r²SCAN+rVV10 gives a (10-11)-oriented surface of K2Si (space group R-3m) a vacuum work function of 1.85 eV.
r²SCAN0 gives Hf7NbO16 (space group P1) a volume of 11.4 Å3/atom.
PBEsol gives ZrNi4In (space group F-43m) a modulus of rigidity of 75 GPa and a tensile modulus of 198 GPa.
r²SCAN+rVV10 gives Sc5Ge3 (space group P63/mcm) (no spin) a volume of 19.9 Å3/atom.
PBEsol predicts that ScHf5N6 (space group C2/m) has a modulus of rigidity of 174 GPa and a tensile modulus of 430 GPa.
r²SCAN+rVV10 gives In2AlP3 (space group I-4m2) an elongation of the Wulff polyhedron of 1, a flatness of the Wulff construction of 1.01, a Wulff area ratio A_{hkl}/A_total for the dominant form of 67 %, a Wulff-shape surface energy Σγ_hkl A_hkl/ΣA_hkl of 0.93 J m-2, an energy of formation of a 5 nm nanocrystal of -0.280 eV per atom and a sphericity of the Wulff shape of 0.91.
In the lab, GaNbO4 (C2) shows a volume of 12.59 Å³/atom (diffraction). r2SCAN predicts that GaNbO4 (space group C2/m) has a volume of 12.4 Å3/atom.
revTPSS predicts that WRh5 (space group Cmmm) has a density of 13.99 g/cm3 and a density of states at the Fermi energy of 0.74 per eV per atom.